First-principles data

We ran rev-vdW-DF2 on CsSrIrH6 (F-43m) and found that its formation energy is -0.4 eV per atom. We ran DFT (PBEsol) on Rb3TlIn4Se4 (Cm, No. 8) and found that its formation energy is -0.7 eV per atom. We ran optB88-vdW on VCo3Zn2 (P4/mmm, No. 123) (remark: doubtful: it includes the strain energy of another functional's geometry) and found that its formation energy is -0.1 eV per atom. When AgBSe2 (C2/c) is calculated with r2SCAN+rVV10 (remark: doubtful: it relaxed to a cell whose proportions differ from the given one's by over 8%), the formation energy is -0.1 eV per atom. When In2Al5As6Sb (R3m, No. 160) is calculated with DFT (LDA), the formation energy is -0.3 eV per atom. We ran WC on Mg3Hg5S5Te3 (P3m1, No. 156) (remark: doubtful: it includes the strain energy of another functional's geometry) and found that its formation energy is -0.5 eV per atom. When MgZnSeTe (R3m, No. 160) is calculated with PET-OMAD-S (machine-learned potential), the formation energy is -0.8 eV per atom. We ran DFT (r2SCAN) on Ni2PdO4 (Cmmm) and found that its formation energy is -0.9 eV per atom. We ran vdW-DF-cx on TaMo3Au2 (Amm2, No. 38) and found that its formation energy is 0.1 eV per atom. We ran r2SCAN+D3(BJ) on NaAlP2Se3S3 (P1, No. 1) and found that its formation energy is -0.7 eV per atom. When In2PbBi2 (C2/m, No. 12) is calculated with DFT (r2SCAN) (remark: doubtful), the formation energy is 0.1 eV per atom. We ran DFT (PBEsol) on Pb2Sn2TeSSe2 (Pm, No. 6) and found that its formation energy is -0.4 eV per atom. When MgNb2S6 (C2/m, No. 12) is calculated with DFT (PBEsol), the formation energy is -0.8 eV per atom. When MgCuAl (Imma, No. 74) is calculated with optB88-vdW, the formation energy is -0.2 eV per atom. When SrSiAs2 (I-42d, No. 122) is calculated with DFT (r2SCAN), the formation energy is -0.8 eV per atom. When fluorite-type PtAl2 (Fm-3m) is calculated with RPA@PBEsol (remark: doubtful: it includes the strain energy of another functional's geometry), the formation energy is -0.9 eV per atom. Experiment gives it a formation enthalpy of -252 kJ/mol (quoted from the de Boer and Pretorius compilations). When Cs2TeO3 (P321, No. 150) is calculated with MACE-MPA-0 (machine-learned potential), the formation energy is -1.6 eV per atom. When BaInZn2Ge (Imm2, No. 44) is calculated with hybrid DFT (HSE06), the formation energy is -0.4 eV per atom. When Ti5V (P-62m, No. 189) is calculated with DFT (r2SCAN), the formation energy is 0.1 eV per atom. We ran r2SCAN+rVV10 on SrH2S2 (P-3m1, No. 164) and found that its formation energy is -1.1 eV per atom. We ran DFT (LDA) on Ti2AlC MAX phase (P63/mmc, No. 194) and found that its formation energy is -0.8 eV per atom. When Mg5S4Se (I4/mmm, No. 139) is calculated with SCAN (remark: doubtful: it includes the strain energy of another functional's geometry), the formation energy is -1.6 eV per atom. When AgCdInSe3 (Cm, No. 8) is calculated with DFT (PBEsol), the formation energy is -0.4 eV per atom. When Cu2AgZn (Pm, No. 6) is calculated with DFT (LDA) (remark: doubtful: it includes the strain energy of another functional's geometry), the formation energy is 0.0 eV per atom.